Computed values

Compound; Symmetry; System; Functional; Remark; Result; lab value
Al3As2Sb; I-4m2, tetragonal; I-4m2 ordering; DFT (r2SCAN); -; "a-axis length 4.134 Å; unit cell dimension c 17.53 Å; mass density 3.908 g/cm³; nearest-neighbor distance averaged over all atoms 2.509 Å"; -
B12GeC2; Cm, monoclinic; -; PET-MAD-S 1.6 (machine-learned potential); -; cell volume per atom 8 Å³ per atom; -
NaBiS2; P4/mmm; -; DFT (LDA); -; cell volume per atom 22 Å³ per atom; -
TaNb3As2P2; Pmm2; +2.4% uniaxial strain along [001], other dimensions held; DFT (r2SCAN); -; "N(E) within ~0.2 eV of E_F 0.159 states/eV per atom; E_strain 7.104 meV per atom; σ (uniaxial, tension positive) 5.872 GPa"; -
Bi2Se2Te; -; 2D sheet, isotropic in-plane strain of +1.6%; RPBE+D3; -; ionisation energy 5.9 eV; -
ZnSnO3; C2/m; +1.6% biaxial strain in the (100) plane, other dimensions held; DFT (PBE); -; calculated smallest direct gap 0.578 eV; unstrained ZnSnO3 (R-3): optical gap = 3.7 eV (at an unstated temperature, by optical absorption)
rutile titanium(IV) oxide; -; biaxial ε_∥ = -1.5%, (001) plane; MACE-MPA-0+D3(BJ) (machine-learned potential); -; "E_strain 5.191 meV per atom; average in-plane stress (tensile positive) -5.374 GPa"; -
LiScHfZrO6; I-4, tetragonal; -; SevenNet-l3i5 (machine-learned potential); -; lowest optical phonon frequency at Γ (imaginary shown as negative) -237.2 1/cm; -
HfSnS4; -; 2D sheet; DFT (PBEsol); -; calculated VBM–CBM gap 0.3 eV; -
cubic ZrO2; Fm-3m; at 3 GPa; GW (G₀W₀@PBE); -; calculated smallest direct gap 5.088 eV; ZrO2 (monoclinic, P21/c) at ambient pressure: smallest direct gap = 5.3 eV (electron energy loss spectroscopy)
La4P2S3; P-6m2; -; DFT (PBEsol); -; cell volume per atom 28 Å³ per atom; -
Ba2YCu3O8; P4/mmm, tetragonal; at 8 GPa; DFT (PBEsol); -; N(E) within ~0.4 eV of E_F 0.470 states/eV per atom; -
TaRuRhAl; P4mm; on the lattice of TaRuCoAl; DFT (PBE); -; "N(E) within ~0.2 eV of E_F 0.665 states/eV per atom; average v_F 3.189 10⁵ m/s"; -
V2S3Se; P-6m2, hexagonal; biaxial ε_∥ = -1.5%, (0001) plane; PBE+D3(BJ); -; calculated VBM–CBM gap 0.0 eV; -
HfNiGe2; Pmn2_1, orthorhombic; +2.4% uniaxial deformation along [001], cell otherwise fixed; SevenNet-0 (machine-learned potential); -; "E_strain 3.960 meV per atom; σ (uniaxial, tension positive) 3.172 GPa"; -
YNbO4; P-1; -; rSCAN; doubtful: it includes the strain energy of another functional's geometry; ΔE relative to P-4m2 -202.8 meV per atom; -
GaAl4P5; Imm2, orthorhombic; uniaxially strained by +1% along [010]; LAK; -; hole effective mass (harmonic mean over directions) 0.362 mₑ; -
InGaSe2; I222, orthorhombic; biaxial ε_∥ = +2.4%, (001) plane; DFT (PBEsol); -; cell volume per atom 25 Å³ per atom; -
FeRhPtAl; Pmmm, orthorhombic; uniaxially strained by +3% along [010]; DFT (PBEsol); -; "maximum first-shell bond length around platinum 2.862 Å; avg. transverse strain ε_T -1.044 %"; -
alpha-germanium(II) telluride; R3m, rhombohedral; -; DFT (LDA); -; lowest optical phonon frequency at Γ (imaginary shown as negative) 88.17 1/cm; -
CdFeTe2; P-4m2, tetragonal; biaxial ε_∥ = +3%, (001) plane; MACE-MPA-0 (machine-learned potential); -; cell volume per atom 33 Å³ per atom; -
Fe3Sn; P63/mmc; spins alternating (0001) planes; BLYP; -; "N(E) within ~0.2 eV of E_F 1.002 states/eV per atom; maximum site-projected spin moment 2.234 μ_B; total energy with respect to the ferromagnetically initialised solution 182.8 meV per Fe atom"; Fe3Sn (D0_19, P63/mmc): ordered moment = 2.27 μB (for Fe, 77 K)
Ag3CuAu8; C222, orthorhombic; -; PBE+D3(BJ); doubtful; N(E) within ~0.4 eV of E_F 0.289 states/eV per atom; -
hafnium(III) nitride; Fm-3m, cubic; cell parameters taken from NbN; PBE+SOC; -; calculated VBM–CBM gap 0.0 eV; unstrained HfN (Fm-3m): band gap = 0 eV (a metal, no gap)